DFT results

1. PuPd5Al2 (space group C2/m), plutonium-site scandium (Sc_Pu), substitution level 1/4: PBEsol lattice constant a 5.783 Å, lattice constant b 5.782 Å, lattice constant c 7.921 Å, mean distance from the doped site to its 12 nearest neighbours 2.888 Å, change in volume per atom -1.577 %
2. FePt2Ni9 (space group P4/mmm), platinum-site silver (Ag_Pt), substitution level 1/8: r2SCAN lattice constant a 3.598 Å, lattice constant c 10.73 Å, mean distance from the doped site to its 12 nearest neighbours 2.587 Å, change in volume per atom 0.212 %
3. CdCN2 (space group R-3m): PBEsol lattice constant a 3.527 Å, lattice constant c 14.50 Å; vs measured: a = 3.532, c = 14.555 Å (diffraction)
4. D019 Fe3Ga, iron-site silver (Ag_Fe), 16.7% Ag doping: PBEsol lattice constant a 5.208 Å, lattice constant c 4.202 Å, mean distance from the doped site to its 12 nearest neighbours 2.617 Å, change in volume per atom 7.295 %
5. Ba2MnWO6 (space group I4/mmm), Ta substituting for W, 1 in 4: PBEsol (remark: not the ground state) lattice constant a 5.761 Å, lattice constant c 8.062 Å, mean distance from the doped site to its 6 nearest neighbours 1.996 Å, change in volume per atom -0.912 %
6. Ga3Al3P4As2 (space group P-4m2), gallium-site mercury (Hg_Ga) (next to 4 As), substitution level 1/12: r2SCAN lattice constant a 3.913 Å, lattice constant c 16.74 Å, mean distance from the doped site to its 4 nearest neighbours 2.592 Å, change in volume per atom 0.830 %
7. Be2Zn2STe3 (space group P-4m2): r2SCAN lattice constant a 4.029 Å, lattice constant c 11.45 Å
8. CaYAuSeTe2 (space group Cmcm), gold-site magnesium (Mg_Au), substitution level 1/6: r2SCAN lattice constant a 4.256 Å, lattice constant b 14.32 Å, lattice constant c 10.84 Å, mean distance from the doped site to its 4 nearest neighbours 2.633 Å, change in volume per atom 0.476 %